Simulation summary

crystal & space group & system & method & remark & result & experiment \\
\hline
La6In3PSe2 & C2/m & - & PBEsol & - & bulk modulus K 57 GPa & - \\
tetragonal BiOBr & P4/nmm & -3% biaxial strain in the (001) plane & HSE06+D3 & - & onset of the high-absorption region (α ≥ 10/μm) 4.675 eV; reflectivity at 589 nm 16.86 %; real part of the complex refractive index at 589 nm 2.393; extinction coefficient k at 589 nm 0.000; real part of the complex refractive index at 193 nm 2.774; extinction coefficient k at 193 nm 1.899 & BiOBr (layered BiOBr, P4/nmm): refractive index 2.2 (nanostructure, at 1550 nm, in the basal plane, spectral ellipsometry) \\
TiCoRhSi & Cmmm & (001) plane strained biaxially by +2% & WC & - & DOS near E$_{F}$ (about ±0.4 eV) 0.656 states/eV per atom & - \\
Sr3Mg2Ag2Bi4 & P-3m1 & -1.2% biaxial strain in the (0001) plane & r²SCAN & - & length of lattice vector a 4.811 angstrom; length of lattice vector c 16.84 angstrom; density 6.705 g cm⁻³; mean nearest-neighbour distance 3.026 angstrom; d$_{min}$(Bi–first shell) 2.779 angstrom; largest Bi–ligand distance in the first coordination shell 2.963 angstrom & - \\
V6TeSe & P3 & - & PBEsol+DMFT & - & largest local d moment surviving at long times in the paramagnet 0.161 Bohr magnetons; max. d-shell μ$_{inst}$ 1.888 Bohr magnetons; quasiparticle mass enhancement factor m*/m$_{b}$ 1.262 & - \\
Mg$_{4}$WTe$_{3}$O$_{16}$ & C2 & -3% biaxial strain in (001), no Poisson relaxation & r²SCAN & - & computed minimum direct band gap 3.229 eV & - \\
Lu9Al3O2 & P-3m1 & - & PBEsol & - & density 9.744 g cm⁻³; mean nearest-neighbour distance 2.495 angstrom; length of lattice vector a 6.473 angstrom; length of lattice vector c 7.927 angstrom; average distance from the Lu site to its first coordination shell 2.292 angstrom & - \\
Sr$_{4}$NbSb$_{3}$O$_{14}$ & Cm & - & PBEsol & doubtful & computed minimum direct band gap 0.832 eV & - \\
TaMo2B2 & P4/mbm & +0.8% biaxial strain in the (001) plane & r²SCAN+SOC & - & DOS near E$_{F}$ (about ±0.2 eV) 0.457 states/eV per atom; E(ε) − E(0) 2.907 meV atom⁻¹; average in-plane stress (σ$_{xx}$ + σ$_{yy}$)/2 (tensile > 0) 4.853 GPa & - \\
W$_{4}$Cr$_{9}$ & R-3m & (0001) plane strained biaxially by -1.6% & HSE06 & - & computed E$_{gap}$ 0.0 eV & - \\
SrY$_{4}$S$_{5}$ & R-3m & - & vdW-DF3-opt2 & doubtful & DOS near E$_{F}$ (about ±0.2 eV) 0.364 states/eV per atom & - \\
ScCoGa$_{5}$ & P4/mmm & - & HISS & - & cell volume per atom 16 Å^3/atom & - \\
Au$_{3}$Cd$_{4}$ & Immm & - & r²SCAN & - & cell volume per atom 19 Å^3/atom & - \\
C$_{3}$H$_{3}$N$_{7}$S$_{3}$ & P-1 & under an applied pressure of 4.5 GPa & HISS & doubtful & average electron effective mass 0.81 m0 & - \\
C$_{28}$H$_{26}$N$_{4}$S$_{4}$ & P-1 & under an applied pressure of 1.5 GPa & r²SCAN+D3(BJ) & - & cell volume per atom 9 Å^3/atom & C28H26N4S4 (P-1) at ambient pressure: volume 10.55 Å³/atom (133 K, diffraction) \\
RTP (RbTiPO$_{5}$) & - & under an applied pressure of 2.5 GPa & PET-MAD-S 1.6+D3(BJ) (machine-learned potential) & - & cell volume per atom 13 Å^3/atom & RbTiPO5 (Pna21) at ambient pressure: volume 13.91 Å³/atom (293 K, diffraction) \\
LiNbRuGe & F-43m & - & PET-OMat-S+D3(BJ) (machine-learned potential) & - & bulk modulus K 180 GPa & - \\
Mg$_{4}$CdHgS$_{6}$ & P1 & using the Mg$_{4}$CdHgSe$_{6}$ cell parameters & BLYP+D3 & doubtful & hole effective mass m$_{h}$* harmonically averaged over directions 0.653 m0 & - \\
Ru3Co4Ag & Cm & - & PET-OMat-S (machine-learned potential) & - & isotropic shear modulus μ (Hill approximation) 84.23 GPa; E$_{Hill}$ 220.1 GPa; Poisson's ratio (Voigt–Reuss–Hill average) 0.306; longitudinal sound speed in the polycrystalline material 5.383 km s⁻¹; polycrystalline transverse sound velocity 2.845 km s⁻¹; Θ$_{D}$ (elastic) 403.7 K & - \\
NaGaCl$_{3}$Br & Cm & -2.4% [010] uniaxial strain & PBEsol & doubtful & hole effective mass m$_{h}$* harmonically averaged over directions 1.894 m0 & - \\
SrCu$_{2}$O$_{2}$ & I4$_{1}$/amd & - & GLLB-SC & - & computed E$_{gap}$ 3.4 eV & band gap 3.3 eV \\
MgHg$_{2}$ZnS$_{4}$ & R3m & - & PET-OMat-S (machine-learned potential) & - & bulk modulus K 55 GPa & - \\
C26H16O2 & P2/c & - & rVV10 & - & computed minimum direct band gap 2.443 eV & - \\
Hf$_{3}$Mn$_{2}$Ag & P4/mmm & - & PET-OMat-S (machine-learned potential) & - & cell volume per atom 17 Å^3/atom & - \\
TeF$_{6}$ & Im-3m & under an applied pressure of 6 GPa & r²SCAN+D3(BJ) & - & average electron effective mass 0.69 m0 & - \\
IrNi$_{7}$ & Fm-3m & -1.5% [001] uniaxial strain & PBEsol & - & DOS near E$_{F}$ (about ±0.2 eV) 1.797 states/eV per atom; spin polarization near E$_{F}$ -47.37 %; maximum site-projected spin moment 0.775 Bohr magnetons; E(ε) − E(0) 1.396 meV atom⁻¹; uniaxial stress σ (positive in tension) -2.615 GPa & - \\
C$_{8}$H$_{16}$N$_{2}$O$_{8}$S$_{2}$ & P-1 & under an applied pressure of 6 GPa & HSE06+D3 & - & computed E$_{gap}$ 4.3 eV & - \\
GaAl5As6 & Pmm2 & +2.4% biaxial strain in the (001) plane, other dimensions held & PBEsol & - & mean nearest-neighbour distance 2.498 angstrom; d$_{min}$(Al–first shell) 2.496 angstrom; largest Al–ligand distance in the first coordination shell 2.501 angstrom & - \\
MnTiVO4 & Cm & - & PBEsol & not the ground state & cell volume per atom 10 Å^3/atom & - \\
Ru$_{4}$Cu & I4/m & +5.4% [100]/[001] shear strain & MACE-MPA-0 (machine-learned potential) & - & E(ε) − E(0) 20.70 meV atom⁻¹; shear stress 8.966 GPa & - \\
NbZrW$_{2}$C$_{4}$ & P-1 & - & r²SCAN+rVV10+SOC & doubtful: it includes the strain energy of another functional's geometry & heat of formation -0.4 eV per atom & - \\
ZrTa$_{2}$SiC$_{4}$ & R3m & - & SevenNet-l3i5 (machine-learned potential) & - & cell volume per atom 11 Å^3/atom & - \\